Simulation summary

A two-dimensional (2D) nanosheet of ZrSrTe6 [Amm2] (1-layer-thick film) was studied in PBE+D3(BJ), where its heat of formation equals -0.63 eV atom⁻¹.
NiAl2 [C2/c] was studied in MACE-MPA-0 (machine-learned potential), where its heat of formation equals -0.37 eV atom⁻¹.
Neutral C_i in Si5C3 [P-43m] (32-atom simulation cell) was studied in r2SCAN, where its cell spin magnetic moment equals 2 μB and its maximum local spin moment equals 0.376 μB.
Sn3Si5 [R3] was studied in PBE, where its mean atomic volume equals 22.9 Å3/atom.
Within r2SCAN, neutral Ge_Si (next to 2 Ge and 8 Mo) in ordered VMo4Ge1.5Si1.5 [C2] (32-atom supercell, elemental reference states) is found to have an energy of formation of 0.83 eV.
the Si2CGe (11-20) surface [P3m1] (8.6 Å thin film) was studied in LDA, where its mean nearest-neighbor separation equals 2.048 Å, its z_max − z_min of the slab's atomic positions equals 8.521 Å and its shortest nearest-neighbor distance equals 1.750 Å.
Within PBEsol, the In3PAs2 (11-20) surface [P3m1] (6.4 Å thin film) is found to have a conduction band minimum below the vacuum level of 4.62 eV.
SnCdO3 [C2/m] was studied in PBEsol, where its heat of formation equals -1.43 eV atom⁻¹.
Neutral Al_In in ordered Al0.75In0.25Sb [P-43m] (32-atom supercell, elemental reference states) was studied in PET-OMat-S (machine-learned potential), where its energy of formation equals -0.13 eV.
Within LDA, a sheet of δ-GaSe [P63mc] (3 layers) is found to have an IP of 5.52 eV. Experimentally, GaSe (P-6m2) has an ionisation energy of 5.4 eV (ultraviolet photoemission in ultrahigh vacuum).
Within r2SCAN, Fe_Mn in MnS [R-3m] (1-in-14 replacement) is found to have a calculated largest spacing between adjacent energy levels near the Fermi level of 0.750 eV and a calculated energy separation between the highest filled and lowest empty states of 0.000 eV.
Ge3N4 [I-43d] was studied in PBE, where its a equals 6.874 Å.
Neutral V_Cu in CuAuNa6O4 [Cmmm] (48-atom simulation cell) was studied in RPBE, where its cell spin magnetic moment equals 0.983 μB and its maximum local spin moment equals 0.332 μB.
Within PBE, the Sn2PdAu (11-20) surface [P-3m1] (8.5 Å thin film) is found to have a γ_surf of 0.78 J m-2.
Within PBE, AlBiSc2O6 [R-3] is found to have a Debye temperature derived from elastic moduli of 505.7 K.
Within PBE, ordered Ga0.5Al1.5BP3 [Cm] is found to have a heat of formation of -0.34 eV atom⁻¹.
Within PBE0@PBE, ordered GaSe0.625S0.375 [P3m1] is found to have a calculated largest spacing between adjacent energy levels near the Fermi level of 2.295 eV and a calculated energy separation between the highest filled and lowest empty states of 2.295 eV.
ordered Sn0.25Si0.75 [P2/m] was studied in BLYP, where its calculated largest spacing between adjacent energy levels near the Fermi level equals 0.348 eV and its calculated energy separation between the highest filled and lowest empty states equals 0.348 eV.
Within HSE06@PBE, neutral V_S in ordered GaSe0.75S0.25 [P3m1] (32-atom simulation cell) is found to have a calculated energy separation between the highest filled and lowest empty states of 0.705 eV.
A two-dimensional (2D) nanosheet of Ag2ReCl6 [R-3] (2-layer-thick film) was studied in rev-vdW-DF2, where its cleavage energy equals 0.28 J m-2.
Within r2SCAN, Mn_Mg in GaNi2Mg [Fm-3m] (1-in-8 replacement) is found to have an a of 5.840 Å, an average bond length at the dopant site (8 nearest neighbors) of 2.482 Å and a relative variation of the volume per atom of -0.427 %.
A sheet of PbCdI4 [P2/m] (2 layers) was studied in PBE+D3(BJ), where its cleavage energy equals 0.21 J m-2.
Within PBE, Co2C [Pnnm] is found to have an average DOS within approximately ±0.2 eV of the Fermi level of 0.832 states/eV per atom.
Within PBEsol, neutral V_Si (site 4 of 4) in ordered W0.25Mo0.75Si2 [C2/m] (36-atom simulation cell) is found to have an average DOS within approximately ±0.4 eV of the Fermi level of 0.334 states/eV per atom.